- rock salt TlBr(110) surface (Fm$\bar{3}$m), film thickness 13.9 Å: PBEsol ionization energy 5.3 eV
- RuCuAl4 (R-3m), (11-20) surface, 4.1 Å film: MACE-MPA-0 (machine-learned potential) surface energy per unit area 1.2 J/m2
- W$_3$Ge$_2$Si$_4$(010) surface (C2/m), film thickness 9.2 Å: PET-MAD-S 1.6 (machine-learned potential) surface energy per unit area 2.0 J/m2
- 3R-MoSSe (R3m), two-dimensional crystal, 2 layers thick: LDA calculated band gap E$_g$ 0.9 eV [expt.: MoSSe (P3m1): band gap = 1.96 eV (film, 1 layer, 13 K, scanning tunnelling spectroscopy)]
- ZrTiN2 (P4/mmm), (110) surface, 6.6 Å film: vdW-DF E$_{vac}$ − E$_F$ 2.2 eV
- NiSi (Pmmn), gold replacing nickel, 1 in every 16 substituted: r2SCAN N(E) within ~0.4 eV of E$_F$ 0.318 states/eV per atom
- Rh$_3$Co$_2$Ni (R32): WC (remark: doubtful: it includes the strain energy of another functional's geometry) energy relative to the composition-weighted average of RhCo and RhNi in their P$\bar{6}$m2 forms -4.093 meV per atom
- Pb$_4$S$_3$Se (R$\bar{3}$m): PBE (remark: doubtful: it includes the strain energy of another functional's geometry) enthalpy of formation -0.6 eV per atom
- K$_4$Ag$_2$AsP (Amm2): PW91 hole conductivity effective mass (directional harmonic mean) 1.784 m_0
- InGaAlSb$_3$ (P3m1), neutral antimony vacancy defect (next to 3 Al and 1 Ga), 24-site supercell: PBEsol average nearest-neighbor outward relaxation at the defect site -0.289 angstrom, maximum atomic displacement in the host lattice 1.088 angstrom
- In$_3$Ga$_2$Sb$_5$ (C2): SevenNet-0+D3(BJ) (machine-learned potential) B$_0$ 42 GPa
- Mg$_7$ZnO$_8$ (Cmmm), chlorine replacing oxygen (site 2 of 4), 1 in every 16 substituted: LDA lattice constant a 6.060 angstrom, b 12.08 angstrom, c lattice constant 4.233 angstrom, average distance from the impurity site to the 6 nearest atoms 2.343 angstrom, per-atom volume change ΔV/V$_0$ 6.830 %
- w-BN (P63mc), (11-20) surface, 7.6 Å film: PBE (remark: doubtful: it includes the strain energy of another functional's geometry) surface energy per unit area 2.2 J/m2
- CoAl$_5$ (P2/m): PBEsol Debye temperature (elastic) 547.0 K
- RhCoPtAl$_3$ (P4mm): PBE lattice constant a 2.998 angstrom, c lattice constant 8.907 angstrom
- rock salt HfC(001) surface, film thickness 11.6 Å: RPBE N(E) within ~0.2 eV of E$_F$ 0.136 states/eV per atom